Simulation summary

- omeiite (OsAs$_{2}$): B3LYP unit-cell parameter a 5.467 Å, b-axis lattice constant 6.281 Å, unit-cell edge length c 3.087 Å; vs measured: a = 5.406, b = 6.175, c = 2.994 Å (298 K, diffraction, on the paper's own axes)
- potassium metasilicate (K$_{2}$SiO$_{3}$) (P2$_{1}$/c, no. 14): vdW-DF2 unit-cell parameter a 6.359 Å, b-axis lattice constant 12.946 Å, unit-cell edge length c 15.991 Å, unit cell parameter beta 107.40 °
- thiospinel CuRh$_{2}$S$_{4}$: DFT-r2SCAN unit-cell parameter a 9.806 Å; vs measured: a = 9.72 Å (spinel)
- thallium selenoiodide (Tl$_{6}$SeI$_{4}$) (P4/mnc, no. 128): vdW-DF-cx unit-cell parameter a 9.060 Å, unit-cell edge length c 9.631 Å; vs measured: a = 9.18, c = 9.68 Å
- In$_{2}$BP$_{3}$O$_{12}$ (P6$_{3}$/m, no. 176): DFT-HSE06 unit-cell parameter a 8.252 Å, unit-cell edge length c 7.815 Å; vs measured: a = 8.17, c = 7.737 Å (293 K, diffraction)
- Cu2MgSiS4 (Pmn21): PBE+D3 unit-cell parameter a 7.499 Å, b-axis lattice constant 6.358 Å, unit-cell edge length c 6.144 Å; vs measured: a = 7.563, b = 6.448, c = 6.179 Å (293 K, diffraction, on the paper's own axes)
- TmNi2B2C (I4/mmm): DFT-r2SCAN unit-cell parameter a 3.462 Å, unit-cell edge length c 10.503 Å; vs measured: a = 3.487, c = 10.586 Å (295 K, neutron diffraction)
- α-NaFeO2-type KBiSe$_{2}$: r2SCANh unit-cell parameter a 4.270 Å, unit-cell edge length c 23.071 Å; vs measured: a = 4.264, c = 23.029 Å (298 K, diffraction)
- BaTiSi$_{3}$O$_{9}$ (P$\bar{6}$c2, no. 188): DFT-HSE06 unit-cell parameter a 6.651 Å, unit-cell edge length c 9.786 Å; vs measured: a = 6.641, c = 9.759 Å (diffraction)
- YAuGe (P6$_{3}$mc, no. 186): PBE+D3 unit-cell parameter a 4.432 Å, unit-cell edge length c 7.200 Å; vs measured: a = 4.406, c = 7.301 Å (single crystal, 295 K, single-crystal X-ray diffraction)
- L12 CrPt3 (Pm-3m): SCAN unit-cell parameter a 3.863 Å; vs measured: a = 3.874 Å (quoted Cr-Cr distance along the cube edge)
- gadolinium aluminate perovskite: vdW-DF3-opt2 unit-cell parameter a 5.324 Å, b-axis lattice constant 7.458 Å, unit-cell edge length c 5.254 Å; vs measured: a = 5.305, b = 7.449, c = 5.254 Å (295 K, diffraction, on the paper's own axes)